Task: estimate the hybrid DFT (HSE06) result for MgCuSb(10$\bar{1}$0) surface [P6$_{3}$mc] (3.7 Å thick film).
Answer: theoretical energy gap 0.00 eV

Q: What does hybrid DFT (HSE06) give for a (110) film of MnNi3Ga (about 8 Å thick (on the ordered crystal's own axes))?
A: The theoretical energy gap is 0.00 eV.

Q: What does DFT-PBEsol give for the (10-10) surface of Sc3CoGa3Sn2 [P-62m] (12.0 Å film)?
A: The theoretical energy gap is 0.00 eV.

Q: What does HISS give for Ir$_{2}$In$_{3}$(0001) surface [P$\bar{3}$m1] (16.5 Å thick film)?
A: The theoretical energy gap is 0.00 eV.

Q: What does hybrid DFT (HSE06) give for Ge$_{5}$S$_{2}$Se$_{2}$Te [Cm]?
A: The theoretical energy gap is 0.38 eV.

Q: What does DFT (r2SCAN) give for Sc2O [I41/amd]?
A: The theoretical energy gap is 0.00 eV.

Q: What does DFT (r2SCAN) give for Li8O2Br3Cl [Amm2]?
A: The theoretical energy gap is 5.53 eV.

Q: What does mBEEF give for Sb$_{6}$S$_{4}$Te$_{5}$ [Cm]?
A: The theoretical energy gap is 0.50 eV.

Task: estimate the hybrid DFT (HSE06) result for CuHg$_{3}$Co$_{4}$S$_{8}$ [R$\bar{3}$m].
Answer: theoretical energy gap 0.00 eV

Q: What does hybrid DFT (HSE06) give for the (10-10) surface of Pt3Cu [R-3m] (5.5 Å film)?
A: The theoretical energy gap is 0.00 eV.

Q: What does hybrid DFT (HSE06) give for RbLiRhF$_{6}$(11$\bar{2}$0) surface [P312] (7.9 Å thick film)?
A: The theoretical energy gap is 0.83 eV.

Task: estimate the hybrid DFT (HSE06) result for Na$_{3}$Ba$_{3}$AsSb$_{2}$(10$\bar{1}$0) surface [P$\bar{6}$2m] (14.4 Å thick film).
Answer: theoretical energy gap 1.01 eV

Q: What does hybrid DFT (HSE06) give for RbScHgBr$_{6}$(11$\bar{2}$0) surface [P312] (10.6 Å thick film)?
A: The theoretical energy gap is 3.29 eV.

Q: What does HSE06+D3 give for a two-dimensional crystal of Sb$_{2}$SeTe$_{2}$ [P$\bar{1}$] (layer count 2)?
A: The theoretical energy gap is 0.75 eV.
When bulk Sb2SeTe2 (alloy, R-3m) is measured, the band gap is 0.42 eV (98 K, FTIR).

Task: estimate the DFT-PBEsol result for Au$_{8}$Ga$_{3}$Sn$_{2}$(100) surface [C2/m] (13.4 Å thick film).
Answer: theoretical energy gap 0.00 eV

Task: estimate the hybrid DFT (HSE06) result for a (001)-cut slab of La$_{3}$Pt$_{2}$Cu$_{4}$ (~8 Å slab cut parallel to {10-11} of the hexagonal parent structure, with Au occupying the outermost Cu sites).
Answer: theoretical energy gap 0.00 eV

Task: estimate the r²SCAN+SOC result for Ru$_{2}$Rh$_{3}$Pt$_{4}$(100) surface [C2/m] (16.4 Å thick film).
Answer: theoretical energy gap 0.00 eV

Q: What does GW (G0W0@PBE) give for BeZnS$_{2}$ [Pmn2$_{1}$]?
A: The theoretical energy gap is 4.14 eV.

Task: estimate the DFT-PBEsol result for Fe$_{2}$CoNi$_{3}$(11$\bar{2}$0) surface [P$\bar{3}$m1] (3.7 Å thick film).
Answer: theoretical energy gap 0.00 eV

Task: estimate the hybrid DFT (HSE06) result for MoRu2Ni2 [Fmm2].
Answer: theoretical energy gap 0.00 eV

Q: What does hybrid DFT (HSE06) give for SrCd$_{2}$(110) surface [Imma] (4.3 Å thick film)?
A: The theoretical energy gap is 0.00 eV.

Q: What does HSEsol give for the (010) surface of Sc3Hf2ZrN6 [C2/m] (9.5 Å film)?
A: The theoretical energy gap is 0.00 eV.

Task: estimate the hybrid DFT (HSE06) result for the (110) surface of Mo8Ru [I4/mmm] (13.2 Å film).
Answer: theoretical energy gap 0.00 eV

Q: What does r²SCAN+D3(BJ)-ATM give for ordered Mo$_{0.75}$W$_{0.25}$S$_{2}$ [Imm2]?
A: The theoretical energy gap is 1.01 eV.